| Compound | Symmetry | System | Theory | Remark | Result | measured |
|---|---|---|---|---|---|---|
| D022 tantalum trialuminide | - | - | PBE | - | ρ0λ within the basal plane 56.85 10⁻¹⁶ Ω m²; ρλ product along [001] 40.83 10⁻¹⁶ Ω m² | - |
| Mo2Al | I4/mmm, #139 | - | PET-OMat-S (machine-learned potential) | without LO-TO splitting | top zone-centre optical mode 317 cm-1 | - |
| silver chromium disulfide (AgCrS2) | R3m, #160 | collinear AFM, moments changing sign from one (10-11) plane to the next | PBEsol | - | atomic volume 17.1 Å^3/atom | AgCrS2 (R3m): volume = 18.11 Å³/atom (diffraction) |
| NaLaZn2Cd2P4 | Pm, #6 | +3% strain applied along the [010] axis | PBEsol | - | a-axis lattice constant 6.940 angstrom; length of lattice vector b 4.282 angstrom; length of lattice vector c 7.105 angstrom; mass per unit volume 5.044 g cm⁻³; mean NN distance 2.591 angstrom; shortest Cd nearest-neighbour distance 2.536 angstrom | - |
| LiBaTiH6 | F-43m | - | r²SCAN | doubtful: it includes the strain energy of another functional's geometry | formation energy from the elements -0.28 eV/atom | - |
| NbMo | R-3m, #166 | - | PET-OMat-S (machine-learned potential) | - | elastic stiffness coefficient c11 259.5 GPa; elastic stiffness coefficient c12 146.6 GPa; elastic stiffness coefficient c13 145.8 GPa; elastic stiffness coefficient c33 334.2 GPa; elastic stiffness coefficient c44 12.96 GPa | - |
| In3GaSb4 | P-43m | - | r²SCAN+rVV10 | - | computed bandgap 0.00 eV | - |
| SnSi5C3Ge3 | P3m1, #156 | - | PBE | - | atomic volume 16.9 Å^3/atom | - |
| ZrMoH | Amm2, #38 | - | PET-OMat-S (machine-learned potential) | - | incompressibility 149 GPa | - |
| TiMoN | I-4m2, #119 | - | PET-MAD-S 1.6 (machine-learned potential) | - | incompressibility 236 GPa | - |
| Li2FeCuO4 | I-4m2, #119 | - | PET-OMat-S (machine-learned potential) | - | incompressibility 131 GPa | - |
| HfTi2VO8 | Pmmm, #47 | under uniaxial strain of +2% in the [001] direction, other dimensions fixed | PBEsol | - | spin polarisation of the electronic states near the Fermi level 93.76 %; largest on-site spin moment 1.145 μ_B | - |
| RuCuAl | F-43m, #216 | (111)-plane biaxial strain: -1.5% | vdW-DF2 | - | atomic volume 16.5 Å^3/atom | - |
| platinum diselenide (PtSe2) | - | two-dimensional crystal, uniaxially strained in-plane by +0.5%, normal to a shortest lattice vector | r²SCAN | doubtful | conduction-band effective mass 0.31 mₑ | - |
| Zr2HfN3 | P-3m1, #164 | - | PBE | doubtful: it includes the strain energy of another functional's geometry | formation energy from the elements -1.73 eV/atom | - |
| TiIrO4 | I-4m2, #119 | -1% strain applied along the [110] axis | CHGNet 0.3.0 (machine-learned potential) | - | strain energy per atom 0.298 meV/atom; uniaxial tensile stress (negative in compression) -0.788 GPa | - |
| Ti2TaHfSi4 | Pmmm | - | PBEsol | - | DOS within ~0.2 eV of EF 0.546 states/eV per atom | - |
| HfZr2Ge2O10 | R-3m, #166 | - | MACE-MPA-0 (machine-learned potential) | - | atomic volume 10.5 Å^3/atom | - |
| ordered WS1.5Se0.5 | - | two-dimensional crystal | TPSS | doubtful | ionization potential 5.36 eV | - |
| Sn2Ge2S7Se | P3m1, #156 | at 4 GPa | PET-OMAD-S+D3(BJ) (machine-learned potential) | - | atomic volume 18.4 Å^3/atom | - |
| boron arsenide (BAs) | P63/mmc, #194 | - | rev-vdW-DF2 | without LO-TO splitting | top zone-centre optical mode 812 cm-1 | BAs (zinc blende, F-43m): highest zone-centre phonon = 698 cm⁻¹ (single crystal, 294 K, Raman spectroscopy) |
| PZT 50/50 (Pb2ZrTiO6) | Pmm2, #25 | biaxially strained by -2.25% in the (001) plane, cell otherwise fixed | rev-vdW-DF2 | doubtful | conduction-band effective mass 1.01 mₑ | - |
| Ga2BC2 | I4/mmm, #139 | - | optB88-vdW | - | computed bandgap 0.00 eV | - |
| tetragonal strontium stannate | I4/mcm, #140 | (100)-plane biaxial strain: +3% | r²SCAN | - | conduction-band effective mass 0.29 mₑ | - |